Computed values

formula; symmetry; case; method; remark; result; expt.
ClLiPY; R3m; biaxial ε∥ = +2.25%, (0001) plane; r²SCAN+rVV10; -; "hole conductivity effective mass (directional harmonic mean) 2.351 m0; strain energy per atom 7.593 meV per atom; mean in-plane stress (negative in compression) 2.426 GPa"; -
NaSn₃; Pm-3m; +2.4% [001] uniaxial strain; MACE-MPA-0 (machine-learned potential); -; "strain energy per atom 1.412 meV per atom; longitudinal stress in uniaxial tension (+) or compression (−) 0.716 GPa"; -
CaO₂Sn; P4mm; -; PBE0@PBE; -; theoretical energy band gap 2.79 eV; -
Al₄C₅HfZr; R3m; biaxial ε∥ = +0.8%, (0001) plane; DFT-PBE; -; "electronic DOS in a window of about ±0.4 eV centered on the Fermi energy 0.155 states/eV per atom; strain energy per atom 2.208 meV per atom; mean in-plane stress (negative in compression) 3.610 GPa"; -
InN₄Sc₃; C2/m; at p = 3 GPa; DFT-PBE; -; theoretical min. direct gap 1.433 eV; -
CuAu-I ordered InGaAs2; P-4m2; -; PBE0; -; theoretical min. direct gap 1.011 eV; Ga0.5In0.5As (alloy, F-43m): band gap = 0.72 eV (polycrystal, 300 K, direct, n = 5e16 to 2.5e18 cm-3, photoconductivity)
Al3AsSb2; P3m1; -2% biaxial strain in the (10-10) plane; revTPSS; -; electron effective mass 0.14 m0; -
corundum-type In₂O₃; R-3c; +1.5% shear deformation between [1-100] and [0001]; r²SCAN+D3(BJ); without LO-TO splitting; top zone-centre optical mode 619 cm-1; unstrained In2O3 (R-3c): highest zone-centre phonon = 590.3 cm⁻¹ (powder, room-temperature Raman scattering)
BiK₂O₆Ta; Fm-3m; -; r²SCAN+D3(BJ)-ATM; -; E_form -2.12 eV per atom; -
GaIn₄Sb₅; Imm2; +2.4% [001] uniaxial strain; DFT-PBE; -; "strain energy per atom 2.447 meV per atom; longitudinal stress in uniaxial tension (+) or compression (−) 0.961 GPa"; -
C₃Mo₂Ti₂; R3m; -; DFT-r2SCAN; -; electronic DOS in a window of about ±0.2 eV centered on the Fermi energy 0.522 states/eV per atom; -
SrO; Fm-3m; on the lattice of BaO; DFT-r2SCAN; -; "average nearest-neighbor distance 2.772 Å; average distance from the Sr site to its 6 nearest neighbors 2.772 Å"; -
Al₂N₅Sc₂Y; R3m; -; PET-MAD-S 1.6+D3(BJ) (machine-learned potential); -; E_form -1.81 eV per atom; -
CoNiO₆Y₂; P-6m2; -; MACE-MPA-0 (machine-learned potential); not the ground state; cell volume per atom 12.7 Å3/atom; -
BaO₆PbSnSr; I-4; -; HSE06@PBE; -; theoretical energy band gap 1.34 eV; -
C₅GeSi₄; Cm; -; GFN1-xTB (tight binding); -; compression modulus 197 GPa; -